PtOS in Cmmm; DFT-PBE; formation energy from the elements: -0.17 eV/atom
3R-molybdenum(IV) sulfide; GLLB-SC; calculated band-gap energy: 1.40 eV
ZnBi₂Te₄, isolated sheet, in-plane strain: +2.4%, biaxial; DFT (LDA) (remark: doubtful); CBM effective mass: 0.23 m_e
MnAl₂TiO₆ in R3, using the MnNi₂TiO₆ cell parameters; DFT-PBEsol; max. atomic spin moment m_s: 4.311 μ_B
Ti₂Ni in Fd3̄m, at a pressure of 4.5 GPa; WC (remark: doubtful: the average over energy may be far from the value at the Fermi level itself, and can even change the other way); DOS within ~0.4 eV of E_F: 1.440 states/eV per atom
rhombohedral KNbO3 in R3m; DFT (LDA); mean atomic volume: 12.4 A^3/atom [experiment: KNbO3 (P4mm): volume 12.98 Å³/atom (diffraction)]
MgMn₆Sn₆ in P6/mmm, spin-unpolarized; DFT-PBE (remark: doubtful: it includes the strain energy of another functional's geometry); energy relative to the FM-initialized state: 471.1 meV per Mn atom
ZrGe₃O₈ in Cmmm; rigid-ion Morse (force field); bulk modulus K: 276 GPa
AlSb in Cmcm; DFT (LDA) (remark: doubtful: it includes the strain energy of another functional's geometry); energy relative to zinc blende: 193.6 meV atom⁻¹
β-indium(II) selenide, at a pressure of 1.5 GPa; hybrid DFT (HSE06); calculated E_g^dir: 1.138 eV [experiment: InSe (P63/mmc) at ambient pressure: band gap 1.34 eV (12 K, photoluminescence)]
CaSrTi2O6 in Amm2; SevenNet-l3i5 (machine-learned potential); mean atomic volume: 12.2 A^3/atom
FeCoPtNi in Pmmm; DFT (r2SCAN); DOS within ~0.2 eV of E_F: 0.573 states/eV per atom; degree of spin polarisation around E_F: -48.40 %; max. atomic spin moment m_s: 3.305 μ_B